Computed values

Crystal & Space group & System & Method & Remark & Average volume per atom [Å³ per atom] & measured \\
\hline
intermetallic MnFe3 & P4/mmm & - & PET-OMat-S (machine-learned potential) & - & 11.2 & - \\
cadmium copper oxide (CdCu3O4) & Pm & under biaxial strain of +3.6% in the (001) plane & PBEsol & - & 12.0 & - \\
intermetallic TiTa & P3m1 & at a pressure of 6 GPa & PBEsol & - & 16.8 & - \\
rubidium chromium fluoride (RbCrF4) & P4/mbm & - & PBE+U & - & 16.0 & - \\
dhcp Al & - & under biaxial strain of +2% in the (0001) plane & r²SCAN & - & 16.3 & unstrained Al (Fm-3m): volume = 16.60 Å³/atom (diffraction) \\
scandium tantalum oxide (ScTaO4) & P2_1/c & under biaxial strain of -1.2% in the (001) plane & PBE & - & 11.9 & - \\
zirconium hafnium oxide (Zr2HfO6) & I4/mmm & at a pressure of 6 GPa & vdW-DF-cx & - & 10.7 & - \\
HfTi3O8 & Cm & +1.2% biaxial strain in the (001) plane & MACE-MPA-0 (machine-learned potential) & - & 13.1 & - \\
L12 TaRh3 & Pm-3m & - & r²SCAN & - & 14.4 & volume = 14.38 Å³/atom (diffraction) \\
Sn3GeSi2N8 & Pm & under biaxial strain of -1% in the (100) plane & MACE-MPA-0 (machine-learned potential) & - & 13.6 & - \\
InTaO4 & Cmc21 & - & PBE & - & 13.4 & InTaO4 (P2/c): volume = 11.98 Å³/atom (diffraction) \\
scandium indium aluminum nitride (Sc4InAlN6) & C2/m & -2% uniaxial strain parallel to [001] & PBE & - & 11.1 & - \\
O3-NaScO2 & R-3m & +4.5% biaxial strain in the (0001) plane & PET-OMat-S (machine-learned potential) & - & 12.9 & unstrained NaScO2 (R-3m): volume = 11.77 Å³/atom (diffraction) \\
cubic perovskite NdNiO3 & - & - & PET-OMat-S (machine-learned potential) & not the ground state & 11.2 & NdNiO3 (Pnma): volume = 11.03 Å³/atom (diffraction) \\
Ba2PbSnO6 & Fm-3m & at 6 GPa & r²SCAN & - & 14.4 & - \\
quartz-type GeO2 & - & under biaxial strain of +0.75% in the (11-20) plane & rigid-ion Morse (force field) & - & 16.9 & unstrained GeO2 (P3121): volume = 13.54 Å³/atom (298 K, diffraction) \\
AgNO3 & R3m & - & WC & - & 12.1 & AgNO3 (Pbca): volume = 12.97 Å³/atom (diffraction) \\
gadolinium gallium oxide (GdGaO3) & R3c & - & SevenNet-0 (machine-learned potential) & - & 11.8 & - \\
Cs2Zn3N2Te & P6/mmm & - & PBE & - & 31.4 & - \\
tantalum niobium phosphide (TaNbP2) & Pmm2 & - & PBEsol & - & 15.5 & - \\
SnSi5C6 & R3 & - & PBEsol & - & 11.2 & - \\
bismuth gallium aluminum sulfide (Bi2Ga2Al2S9) & Pbam & - & PBEsol & - & 22.8 & - \\
manganese sulfide (MnS2) & Pnnm & - & PBE & - & 14.2 & MnS2 (Pa-3): volume = 18.76 Å³/atom (diffraction) \\
MgZn5O6 & R3 & -2% biaxial strain in the (0001) plane & rigid-ion Morse (force field) & - & 11.5 & - \\
CoCu & P-6m2 & - & BLYP & - & 12.1 & - \\
intermetallic WTi & Imma & - & PBE & - & 16.3 & - \\
NbP & I41md & -0.75% biaxial strain in the (110) plane & PET-MAD-S 1.6 (machine-learned potential) & - & 15.8 & - \\
stannite-type Cu2CdSnS4 & - & - & PET-OMat-S+D3(BJ) (machine-learned potential) & - & 20.8 & - \\
intermetallic HfPd5 & F-43m & - & PBE & - & 16.5 & - \\
intermetallic TaTiCo6Al4 & Pmm2 & under biaxial strain of -0.5% in the (001) plane & PET-OMat-S (machine-learned potential) & - & 12.4 & - \\
Ga4AlP4As & R3m & - & GFN1-xTB (tight binding) & - & 22.5 & - \\
Ga4NP3 & P-4m2 & - & PET-OMAD-S (machine-learned potential) & - & 17.6 & - \\